crystal  space group  case  expt.  theory  remark  result
α-TiO  C2/m  -  -  DFT-r2SCAN  -  density of states within about 0.2 eV of the Fermi level 0.347 states/eV per atom
LiYS2  R-3m  neutral Cu interstitial, 28-atom cell, from the pure elements  -  AM05  doubtful: it includes the strain energy of another functional's geometry  formation energy 1.41 eV
HfZrSe2Te2  P3m1  I substituting for Se (next to 3 Hf), 1 in 8  -  r2SCAN+D3(BJ)  doubtful  density of states within about 0.4 eV of the Fermi level 0.217 states/eV per atom
monoclinic SnPbSi$_3$CGe$_4$  Cm  -  -  DFT-r2SCAN  -  density of states within about 0.2 eV of the Fermi level 0.115 states/eV per atom
trigonal Cd$_2$SeTe  P3m1  -  -  DFT-r2SCAN  -  volume 32.0 Å³/atom
(100)-oriented orthorhombic GeZrO$_4$ surface  Cmmm  6.5-Å-thick slab  -  DFT-r2SCAN  -  surface energy 0.84 J/m2
trigonal Hf$_2$NbZr$_3$C$_3$N$_3$  P31m  -  -  DFT-PBE  -  formation energy -1.14 eV/atom
(100)-oriented monoclinic Fe$_2$Co$_5$ surface  C2/m  7.9-Å-thick slab  -  DFT-PBE  -  surface energy 2.67 J/m2
(010)-oriented orthorhombic Hg$_2$ZnSTe$_2$ surface  Imm2  8.8-Å-thick slab  -  DFT-HSE06  -  computed smallest direct gap 1.284 eV
rock-salt aluminum arsenide  Fm$\bar{3}$m  -  -  DFT (LDA)  doubtful  density of states within about 0.4 eV of the Fermi level 0.351 states/eV per atom
Mn$_3$Ir  -  thin (0001)-oriented layer, thickness t ≈ 8 Å  -  DFT-r2SCAN  -  density of states within about 0.2 eV of the Fermi level 1.151 states/eV per atom
(11$\bar{2}$0)-oriented hexagonal TiNbAlC surface  P$\bar{6}$m2  4.6-Å-thick slab  -  DFT-PBE  doubtful: it includes the strain energy of another functional's geometry  surface energy 2.55 J/m2
delafossite LaCuO$_2$  R$\bar{3}$m  -  volume 18.10 Å³/atom (diffraction)  DFT-PBE  -  volume 18.4 Å³/atom
cubic cesium tin iodide  -  -  -  HSE06+D3(BJ)  -  computed band gap 0.69 eV
Ni2Ga3  P-3m1  (0001) surface, 14.8 Å film  -  PET-OMat-S (machine-learned potential)  -  surface energy 1.37 J/m2
monoclinic MoSTe  Cm  2D slab, thickness 1 layer  -  PBE0@PBE  -  computed band gap 2.34 eV